formula  symmetry  case  lab value  method  theoretical Eg^dir [eV]
yttrium phosphate  No. 141  on the lattice of YVO4  unstrained YPO4 (I41/amd): optical gap = 8.55 eV (powder, 7 K, exciton peak in VUV luminescence excitation spectrum)  mBJ  6.934
zinc-blende GaAs  F-43m  -  band gap = 1.42 eV (zincblende, 300 K, spectroscopic ellipsometry)  mBJ+SOC  1.347